[r2SCAN+U+rVV10] CuFe5O8 [F-43m, no. 216]: formation energy = -1.53 eV/atom
[DFT-r2SCAN] Sr8Ni4O15 [Pmmm, no. 47]: ε_p of occupied O states = -1.98 eV
[DFT-r2SCAN] BaNi2Cu2Au2ZnSn2 [I4/mmm, no. 139]: calculated bandgap = 0.00 eV
[r2SCAN+rVV10] HfFe3Ag2As4 [P21/c, no. 14]: formation energy = -0.22 eV/atom
[DFT-r2SCAN] FePO4 [C2221]: net magnetization = 0.00 μB per atom
[r2SCAN+U+rVV10] BiCoGeO5 [P21/c]: formation energy = -1.46 eV/atom
[r2SCAN+rVV10] BiRu2O5 [Pnma]: formation energy = -1.19 eV/atom
[r2SCAN+rVV10] PO2 [Cm, no. 8]: volume per atom = 12.4 Å3/atom
[DFT-r2SCAN] CuSc2O4 [P21/c, no. 14]: calculated smallest direct gap = 1.49 eV
[HSE06+D3] gamma-indium(III) selenide: HSE06 bulk modulus = 32 GPa, elastic shear modulus μ at the HSE06 level = 15 GPa, elastic modulus E at the HSE06 level = 39 GPa, Debye sound velocity v_D = 1.83 km s⁻¹, minimum shear modulus = 14.8 GPa; vs experiment: bulk modulus 28.2 GPa (powder, synchrotron X-ray diffraction to 3 GPa)
[r2SCAN+U+rVV10] Fe3Sb2O7Br [R3m]: shear modulus μ = 28 GPa, Young's modulus (Y) = 71 GPa
[DFT-r2SCAN] CuAlS2 [P-4m2]: formation energy = -0.96 eV/atom
[DFT-r2SCAN] BaCr2Te4 [P-1, no. 2]: volume per atom = 31.9 Å3/atom
[DFT-r2SCAN] LuCo [Pm-3m]: volume per atom = 17.7 Å3/atom
[DFT-r2SCAN] MgAl2TiO6 [P21/c]: density ρ = 3.56 g/cc, signed distance to the hull of all other phases (positive above) = 49 meV per atom, atomization energy per atom = 6.29 eV/atom
[DFT-r2SCAN] W2Mo6OsC9 [P-62m, no. 189]: shear modulus μ = 276.5 GPa, Young's modulus (Y) = 668 GPa